Simulation summary

The (010) face of C54 titanium disilicide (Fddd) (slab thickness = 4.1 Å) was studied in DFT-PBE, where its mean nearest-neighbour (NN) spacing equals 2.486 Å, its z_max − z_min of the slab's atomic positions equals 3.093 Å and its min. internuclear distance equals 2.458 Å.
ScSbSe2Te (R3m) was studied in PBE+D3(BJ), where its formation energy equals -0.92 eV atom⁻¹.
The (100) face of t-zirconium(IV) oxide (slab thickness = 9.0 Å) was studied in DFT-PBE, where its IP equals 4.99 eV.
F substituting for O (site 2 of 3) in Ta2O5 (Pmmn) (10% F) was studied in HSEsol (remark: doubtful), where its net spin magnetic moment per cell equals 0.122 μ_B and its maximum atom-resolved spin moment equals 0.099 μ_B.
A neutral Li interstitial in HfZrTiGeO8 (I-4) (24-atom cell) was studied in WC, where its net spin magnetic moment per cell equals 1 μ_B and its maximum atom-resolved spin moment equals 0.349 μ_B.
the aluminum indium gallium nitride AlIn₂GaN₄ (P-42m) was studied in GFN1-xTB (tight binding), where its volume per atom equals 14.7 Å³ per atom.
A neutral vacancy on the Tl sublattice (V_Tl) in TlAlPAs (P3m1) (36 atoms per supercell) was studied in DFT-PBEsol, where its average outward displacement of the defect's nearest neighbors equals -0.526 Å and its largest host-atom relaxation distance equals 0.694 Å.
Within AM05, a N substitutional on Ge (N_Ge) in GeSi₅ (P2/m) (1/4 substitution) (remark: doubtful: it includes the strain energy of another functional's geometry) is found to have a substitution energy E_sub of 1.28 eV.
A Ge substitutional on C (Ge_C) in zincblende tin monocarbide (F-43m) (1/16 substitution) was studied in mBJ, where its theoretical largest spacing between adjacent energy levels near the Fermi level equals 0.785 eV and its theoretical occupied-unoccupied gap equals 0.785 eV.
The (110) face of bcc elemental tantalum (slab thickness = 7.0 Å) was studied in DFT-PBE, where its workfunction equals 4.78 eV. When the (110) surface of Ta (Im-3m) is measured, the work function is 4.8 eV (bcc, (110) face).
Within DFT-PBE, the (110) face of zincblende gallium monophosphide (slab thickness = 3.9 Å) is found to have an IP of 5.59 eV. Experiment gives it an ionisation energy of 6.01 eV ((110) face).
The (11-20) face of niccolite (nickel monoarsenide) (slab thickness = 3.6 Å) was studied in DFT (r2SCAN), where its average DOS within approximately ±0.4 eV of the Fermi level equals 0.505 states/eV per atom.
Within HSE06@PBE, the (10-10) face of Cd₅MgS₅Se (P31m) (slab thickness = 18.6 Å) is found to have an IP of 6.68 eV.
Within PET-OMAD-S (machine-learned potential), the strontium calcium silicide Sr₃CaSi₈ (C222) is found to have an aggregate shear-wave velocity VS of 3.374 km s⁻¹ and a Debye temperature from elastic constants of 399.8 K.
Within DFT (LDA), a neutral vacancy on the O sublattice (v_O) (site 3 of 5) in Cd₂VAsO₇ (Cm) (33 atoms per supercell) is found to have an average outward displacement of the defect's nearest neighbors of -0.139 Å and a largest host-atom relaxation distance of 0.592 Å.
Within DFT (LDA), Sn₂GeSi (P3m1) is found to have an average DOS within approximately ±0.2 eV of the Fermi level of 0.235 states/eV per atom.
A neutral Si-on-Te antisite defect (Si_Te) in zirconium silicon telluride (ZrSiTe) (P4/nmm) (24 atoms per supercell, pure elements as reference) was studied in optB88-vdW (remark: doubtful: it includes the strain energy of another functional's geometry), where its formation energy E_f equals 0.99 eV.
Within PET-OMAD-S+D3(BJ) (machine-learned potential), a free-standing 2D crystal of InGaSeTe (R3m) (number of layers: 1) is found to have a cleaving energy of 0.52 J m⁻².
FeGaCl6 (R3) was studied in rev-vdW-DF2 (remark: doubtful: the run may have ended in a false, metastable or unconverged electronic or spin state), where its volume per atom equals 21.5 Å³ per atom.
WGeSi (Cm) was studied in PET-OMat-S (machine-learned potential), where its volume per atom equals 14.5 Å³ per atom.
Within DFT-PBE, the (11-20) surface of PtNi2Cu2Al5 (P3m1) (7.9 Å film) is found to have an average DOS within approximately ±0.2 eV of the Fermi level of 0.389 states/eV per atom.
Within revPBE, a P substitutional on Te (P_Te) (next to 1 Hf and 2 Pt) in a sheet of HfPtSe₃Te (x_P = 25%) is found to have an average DOS within approximately ±0.4 eV of the Fermi level of 0.173 states/eV per atom.
A neutral vacancy on the Os sublattice (V_Os) (6-fold site) in Zr-Os compound ZrOs₂ (P6₃/mmc) (36 atoms per supercell) was studied in DFT (r2SCAN), where its average DOS within approximately ±0.4 eV of the Fermi level equals 0.859 states/eV per atom.
Within DFT-PBE, the tantalum vanadium telluride TaVTe₈ (P422) is found to have a volume per atom of 29.6 Å³ per atom.
The (110) surface of WMoSi4 (Cmme) (7.8 Å film) was studied in DFT (r2SCAN) (remark: doubtful: it includes the strain energy of another functional's geometry), where its surface formation energy equals 2.61 J m⁻².
The (11-20) face of WC-type niobium(III) nitride (slab thickness = 4.4 Å) was studied in DFT-PBE (remark: doubtful: it includes the strain energy of another functional's geometry), where its surface formation energy equals 2.90 J m⁻².
Within optB86b-vdW, the (001) surface of MoFe2B4 (Immm) (12.5 Å film) is found to have a workfunction of 4.85 eV.
Within DFT-PBEsol, a free-standing 2D crystal of dibismuth tritelluride (Bi₂Te₃) is found to have an IP of 5.45 eV.
The (11-20) face of indium aluminum nitride InAlN₂ (P3m1) (slab thickness = 10.0 Å) was studied in revPBE+D3(BJ), where its theoretical smallest direct gap equals 1.059 eV. As measured, Al0.5In0.5N (alloy, wurtzite, P63mc) has an optical gap of 2.56 eV (film, sputtered on sapphire, degenerate n-type 10^20-10^21 cm-3, Burstein-Moss shifted).
A Pd substitutional on Cu (Pd_Cu) in stannite-type Cu₂CdSnTe₄ (1/8 substitution) was studied in DFT-PBEsol (remark: doubtful), where its net spin magnetic moment per cell equals 0.468 μ_B and its maximum atom-resolved spin moment equals 0.105 μ_B.
The (010) face of beta-cesium trichlorochromate(II) (slab thickness = 14.2 Å) was studied in DFT-PBE (remark: not the ground state), where its maximum atom-resolved spin moment equals 3.819 μ_B.
Within SCAN, the lead tin telluride PbSnTe₂ (R-3m) (remark: doubtful: it includes the strain energy of another functional's geometry) is found to have a formation energy of -0.30 eV atom⁻¹.